First-principles data

With revPBE, we obtain for strontianite (SrCO3) in Pnma an elastic constant C33 of 86.3 GPa, an elastic constant C44 of 28.8 GPa and an elastic constant C66 of 19.2 GPa. Calculations on Heusler Pd2LiGe in Fm-3m with DFT (PBEsol) yield an a-axis lattice constant of 5.986 Å. In the lab, Pd2LiGe (Fm-3m) shows a = 6.008 Å (Heusler L21, 300 K, powder XRD). With SCAN, we obtain for kesterite-type ZnCu2GeSe4 a formation enthalpy of -0.39 eV/atom. With DFT (PBEsol), we obtain for orthorhombic K3SbS4 in Cmc21 (remark: the highest polar mode's) a TO phonon frequency at Γ of 366 cm⁻¹. With r²SCAN+D3, we obtain for orthorhombic Ba2SiO4 in Pnma an average volume per atom of 15.8 Å3/atom. Experiment gives it a volume of 15.84 Å³/atom (diffraction). Calculations on tetragonal MnPb2O4 in P-421c with vdW-DF3-opt2 yield an a-axis lattice constant of 12.825 Å and a c-axis lattice parameter of 5.152 Å. In experiments on it, a = 12.773, c = 5.142 Å (diffraction). With rVV10, we obtain for D03 GaFe3 in Fm-3m a m_spin(Fe) of 2.39 μ_B. Experiment gives it an ordered moment of 1.7 μB (for Fe). Calculations on TbVO4 in I41/amd with HSE06 hybrid DFT (remark: 4f levels left out) yield a theoretical minimum direct energy gap of 4.59 eV. Calculations on tetragonal Nb5Si3 in I4/mcm (on the r2SCAN structure) with RPA yield an atomization energy per atom of 6.71 eV/atom. With optB86b-vdW, we obtain for trigonal Cd2EuP2 in P-3m1 a formation enthalpy of -0.65 eV/atom. Calculations on ceria (CeO2) in Fm-3m with optB88-vdW yield a TO phonon frequency at Γ of 270 cm⁻¹. In the lab, it shows a zone-centre TO phonon of 274 cm⁻¹ (fluorite). Calculations on perovskite CrSmO3 with r2SCAN meta-GGA yield a formation enthalpy of -3.19 eV/atom. Calculations on Rb2CuCl4 in Cmce with MS2 yield a net magnetic moment μ of 0.14 μB per atom. With revTPSS, we obtain for CdI2-type MnI2 (remark: it relaxed far from the starting structure) an a-axis lattice constant of 4.116 Å and a c-axis lattice parameter of 8.662 Å. Experiment gives it a = 4.16 Å. Calculations on cubic YbB6 in Pm-3m with MS2 yield a theoretical band gap of 0.00 eV. Experimentally, it has a band gap of 0.3 eV (approximate, B 2p to Yb 5d). With rev-vdW-DF2, we obtain for trogtalite (CoSe2) an average volume per atom of 16.3 Å3/atom. Experiment gives it a volume of 16.76 Å³/atom (diffraction). Calculations on roquesite (InCuS2) with PBE+D3 yield a vL of 4.70 km/s, a shear wave velocity of 2.29 km/s and a Debye temperature of 274 K. Measurements on it find a Debye temperature of 273 K (roquesite, extrapolated to 0 K). Calculations on half-Heusler NiHoSb with revPBE yield an a-axis lattice constant of 6.377 Å. Experimentally, it has a = 6.262 Å (powder). Calculations on tetragonal TmPO4 in I41/amd with BEEF-vdW yield an isotropic shear modulus of 67.5 GPa, a polycrystalline Young's modulus E of 174 GPa, a ν_iso of 0.293, an elastic constant C11 of 258 GPa, an elastic constant C12 of 25.8 GPa and an elastic constant C13 of 93.7 GPa. When it is measured, the Young's modulus is 162 GPa (polycrystal, 98% dense) and the Poisson's ratio is 0.303 (polycrystal, 98% dense). Calculations on Bi4GeTe7 in P-3m1 with r2SCAN meta-GGA yield an average volume per atom of 34.8 Å3/atom. With DFT-LDA, we obtain for PbBi2S4 in Pnma an average volume per atom of 23.7 Å3/atom. Experiment gives it a volume of 24.86 Å³/atom (diffraction). Calculations on monoclinic Pb2KCl5 in P21/c with SCAN (remark: it relaxed far from the starting structure) yield a formation enthalpy of -1.58 eV/atom. Calculations on rocksalt SrO with r2SCAN meta-GGA yield an a-axis lattice constant of 5.159 Å. When it is measured, a = 5.134 Å (rock-salt). Calculations on Eu in Im-3m with r2SCAN meta-GGA yield a m_spin(Eu) of 7.27 μ_B. In experiments on Eu (phase not stated), the ordered moment is 5.9 μB (for Eu, 4.2 K, neutron diffraction). Calculations on Cs2AgBiCl6 double perovskite in Fm-3m with r²SCANh yield a theoretical band gap of 2.85 eV. In the lab, it shows a band gap of 2.77 eV (elpasolite (double perovskite), powder, indirect). Calculations on Heusler GaNbNi2 in Fm-3m with revTPSS yield an a-axis lattice constant of 5.912 Å. As measured, it has a = 5.956 Å (experimental value quoted from Waki et al.). With r²SCAN+D4, we obtain for RbTiO(PO4) in Pna21 an average volume per atom of 13.8 Å3/atom. When it is measured, the volume is 14.00 Å³/atom (diffraction). With HSEsol, we obtain for stibnite Sb2S3 in Pnma a compression modulus of 26 GPa. In the lab, it shows a bulk modulus of 27.2 GPa (300 K, synchrotron powder XRD). Calculations on tetragonal LaOBr in P4/nmm (on the r2SCAN structure) with r²SCANh yield a theoretical band gap of 5.17 eV. As measured, it has an optical gap of 5.35 eV (powder, diffuse reflectance edge). With RPBE, we obtain for pyrochlore Hf2La2O7 in Fd-3m (remark: the highest polar mode's) a TO phonon frequency at Γ of 460 cm⁻¹. With optB86b-vdW, we obtain for zinc-blende GaN in F-43m an a-axis lattice constant of 4.528 Å. In the lab, it shows a = 4.5 Å (cubic). With r²SCAN0, we obtain for orthorhombic SbF3 in Ama2 a formation enthalpy of -2.52 eV/atom. In experiments on it, the formation enthalpy is -915.5 kJ/mol (orthorhombic, 298 K).